[r2SCAN+D3] YbPO4 in I41/amd: lattice constant a = 6.802 Å, lattice constant c = 5.957 Å; vs experiment: a = 6.824, c = 5.98 Å (zircon)
[r2SCAN+rVV10] Tl3TaS4 in No. 217: lattice constant a = 7.652 Å; vs experiment: a = 7.67 Å (diffraction)
[r2SCAN+D3] LaPdBi in F-43m: lattice constant a = 6.883 Å; vs experiment: a = 6.82 Å
[revPBE] Zn2SiO4 in R-3: lattice constant a = 14.234 Å, lattice constant c = 9.477 Å; vs experiment: a = 13.96, c = 9.34 Å (willemite)
[HSEsol] pyrite-type OsTe2: lattice constant a = 6.354 Å; vs experiment: a = 6.38 Å (C2 (pyrite type), diffraction)
[optB86b-vdW] Li2EuGeS4 in No. 121: lattice constant a = 6.526 Å, lattice constant c = 7.562 Å; vs experiment: a = 6.545, c = 7.696 Å
[rev-vdW-DF2] RbPb2Br5 in I4/mcm: lattice constant a = 8.441 Å, lattice constant c = 14.389 Å; vs experiment: a = 8.445, c = 14.593 Å (tetragonal (NH4)Pb2Br5 type, 300 K, synchrotron X-ray powder diffraction)
[r2SCAN+D3] α-Dy2S3: lattice constant a = 7.252 Å, lattice constant b = 3.859 Å, lattice constant c = 15.080 Å; vs experiment: a = 10.609, b = 3.864, c = 10.429 Å (diffraction, on the paper's own axes)
[vdW-DF-cx] orthorhombic perovskite BaZrS3: lattice constant a = 7.078 Å, lattice constant b = 9.942 Å, lattice constant c = 6.948 Å; vs experiment: a = 7.061, b = 9.977, c = 7.014 Å (powder XRD, on the paper's own axes)
[BEEF-vdW] LaAl in Cmcm: lattice constant a = 9.510 Å, lattice constant b = 7.762 Å, lattice constant c = 5.771 Å
[DFT (PBE)] Yb2Ni12P7 in No. 174: lattice constant a = 9.064 Å, lattice constant c = 3.659 Å; vs experiment: a = 9.051, c = 3.658 Å (diffraction)
[BEEF-vdW] wurtzite AlN in P63mc: lattice constant a = 3.130 Å, lattice constant c = 5.020 Å; vs experiment: a = 3.11 Å (hP4)
[BLYP] CuNb3O8 in No. 14: lattice constant a = 7.754 Å, lattice constant b = 5.119 Å, lattice constant c = 15.705 Å, cell angle β = 106.54 degrees; vs experiment: a = 7.536 Å (powder X-ray diffraction, on the paper's own axes)
[r2SCANh] LiMgPO4 in No. 62: lattice constant a = 10.094 Å, lattice constant b = 5.876 Å, lattice constant c = 4.667 Å; vs experiment: a = 10.147, b = 5.909, c = 4.692 Å (diffraction, on the paper's own axes)
[DFT-LDA] B2 YRh in Pm-3m: lattice constant a = 3.351 Å; vs experiment: a = 3.407 Å (experimental lattice constant quoted from Seipler et al.)
[r2SCAN meta-GGA] TiCl4 in No. 14: lattice constant a = 9.919 Å, lattice constant b = 6.630 Å, lattice constant c = 9.940 Å, cell angle β = 102.02 degrees
[r2SCAN+rVV10] chalcopyrite CuGaS2: lattice constant a = 5.298 Å, lattice constant c = 10.475 Å; vs experiment: a = 5.347, c = 10.474 Å (diffraction)
[r2SCANh] Sr5Nb4O15 in No. 165: lattice constant a = 5.657 Å, lattice constant c = 22.917 Å; vs experiment: a = 5.655 Å (powder X-ray diffraction)
[B3LYP] Fe2BP3O12 in P63/m: lattice constant a = 8.160 Å, lattice constant c = 7.491 Å; vs experiment: a = 8.031, c = 7.409 Å (hexagonal)
[B3LYP] Mn3Ta2O8 in No. 88: lattice constant a = 11.381 Å, lattice constant c = 9.901 Å; vs experiment: a = 11.213, c = 9.772 Å (tetragonal anion-deficient fluorite-related, single crystal, 100 K, single-crystal XRD)
[B3LYP] Na2In2SiS6 in Cc: lattice constant a = 12.284 Å, lattice constant b = 8.012 Å, lattice constant c = 12.576 Å, cell angle β = 108.29 degrees
[r2SCAN+rVV10] K3B6O10Br in No. 160: lattice constant a = 10.089 Å, lattice constant c = 8.748 Å; vs experiment: a = 10.125, c = 8.869 Å (296 K, diffraction)
[vdW-DF2] Cs in No. 229: lattice constant a = 5.990 Å; vs experiment: a = 6.045 Å (bcc, 0 K)
[optB88-vdW] Zn3As2 in No. 137: lattice constant a = 8.433 Å, lattice constant c = 11.897 Å; vs experiment: a = 8.316, c = 11.76 Å (Zn3P2 type)
[r2SCAN meta-GGA] scheelite-type BaMoO4 in I41/a: lattice constant a = 5.631 Å, lattice constant c = 12.815 Å; vs experiment: a = 5.56 Å (powder XRD)
[HSE06+D3] Cr2SiO4 in No. 70 (remark: D3 may have made this false): lattice constant a = 5.637 Å, lattice constant b = 9.489 Å, lattice constant c = 11.089 Å; vs experiment: a = 5.7, b = 9.585, c = 11.165 Å (diffraction, on the paper's own axes)
[r2SCAN+D4] ZrSiS in P4/nmm: lattice constant a = 3.541 Å, lattice constant c = 8.113 Å; vs experiment: a = 3.55, c = 8.07 Å (PbFCl type, X-ray diffraction)
[BEEF-vdW] gamma′-Ni3Al: lattice constant a = 3.586 Å; vs experiment: a = 3.56 Å (L12, no ternary addition)
[vdW-DF-cx] B1 RbF: lattice constant a = 5.655 Å; vs experiment: a = 5.64 Å (cF8)
[MS2] antiferroelectric orthorhombic NaNbO3 in No. 57: lattice constant a = 5.499 Å, lattice constant b = 5.580 Å, lattice constant c = 15.432 Å; vs experiment: a = 3.898 Å (perovskite, on the paper's own axes)
[DFT (PBE)] Nowotny–Juza LiCdP: lattice constant a = 6.125 Å; vs experiment: a = 6.089 Å (powder X-ray diffraction)
[LAK] Fe2Mo3O8 in P63mc: lattice constant a = 5.856 Å, lattice constant c = 9.873 Å; vs experiment: a = 5.78, c = 10.061 Å (hexagonal polar, 275 K, neutron powder diffraction)